Calculated properties

## CaGe2 (P-3m1)
HSE03 results
calculated bandgap energy: 0.0 eV

## AsIn4P2Sb (P-42m)
HSE results
calculated bandgap energy: 0.2 eV

## CaF4Zn(001) surface (I4_1/a), slab thickness = 11.0 Å
HSE06@PBE results
calculated bandgap energy: 7.5 eV

## pyrite-type AlHO2
GGA-PBEsol results
calculated bandgap energy: 5.4 eV

## As3GaIn2 (Cm)
r²SCAN results
calculated bandgap energy: 0.3 eV

## FePdSi4(11-20) surface (R-3m), slab thickness = 5.6 Å
GGA-PBEsol results
calculated bandgap energy: 0.0 eV

## ordered Sn0.5Si0.5O2 (P-42_1m)
PBEsol+D3(BJ) results
calculated bandgap energy: 1.5 eV

## MoN2Ti(10-10) surface (P-3m1), slab thickness = 4.9 Å
revPBE results
calculated bandgap energy: 0.0 eV

## BiCa2PSr, (110)-oriented slab, about 9 Å thick, orientation given in the ordered crystal's axes, with antimony in place of the outermost bismuth
revPBE+D3(BJ) results
calculated bandgap energy: 0.4 eV

## BAs (P63/mmc), sheet, 3 layers
HSE03 results
calculated bandgap energy: 0.3 eV
lab value: bulk BAs (cubic (zinc blende), F-43m): band gap 1.82 eV (single crystal, 300 K, UV-visible absorption)

## Pb3Sn, (0001) film, about 11 Å thick
GGA-PBEsol results
calculated bandgap energy: 0.0 eV

## rock-salt FRb(001) surface (Fm-3m), slab thickness = 8.4 Å
WC results
calculated bandgap energy: 4.9 eV
lab value: bulk FRb (rock salt, Fm-3m): band gap 10.3 eV (mostly low-temperature values)

## ordered In0.5Ga0.5N (P3m1)
HSE06@PBE results
calculated bandgap energy: 1.3 eV
lab value: In0.5Ga0.5N (alloy, wurtzite, P63mc): band gap 1.75 eV (film, 295 K, optical absorption)

## Se6TiZr2, free-standing 2D crystal
r²SCAN results
calculated bandgap energy: 0.5 eV

## rhombohedral Bi2Se3 (R-3m), free-standing 2D crystal, 2L
LDA results
calculated bandgap energy: 0.4 eV
lab value: Bi2Se3 (tetradymite-type, 6 quintuple layers, R-3m): optical gap 0.5 eV (few layers, film, 6 layers, optical absorption)

## BaO3Sn (Imma)
HSEsol results
calculated bandgap energy: 2.3 eV
lab value: BaO3Sn (cubic perovskite, Pm-3m): band gap 3.17 eV (single crystal, 5 K, optical absorption)

## Al8C4O3S (R3m)
PBE+D2 results
calculated bandgap energy: 0.0 eV

## ordered In0.5Ga0.5S (R3m), free-standing 2D crystal, 2L
HSE06@PBE results
calculated bandgap energy: 2.2 eV

## AgAuMg2 (P4/mmm)
LDA results
calculated bandgap energy: 0.0 eV

## InGaSbAs (Pm)
HSE06+D3(BJ) results
remark: doubtful: the step to a band edge, which was taken from another method's bands, may not hold here
calculated bandgap energy: 0.0 eV

## LaO8V2Y (I-4m2)
PBE0 results
calculated bandgap energy: 5.3 eV

## Al5AsSb4 (Cm)
PBE0 results
calculated bandgap energy: 1.8 eV

## cubic BaO3Zr
HSE results
calculated bandgap energy: 4.8 eV
lab value: band gap 4.93 eV (powder, diffuse reflectance)

## double perovskite AgCs2F6In(110) surface (Fm-3m), slab thickness = 6.4 Å
LDA results
calculated bandgap energy: 2.3 eV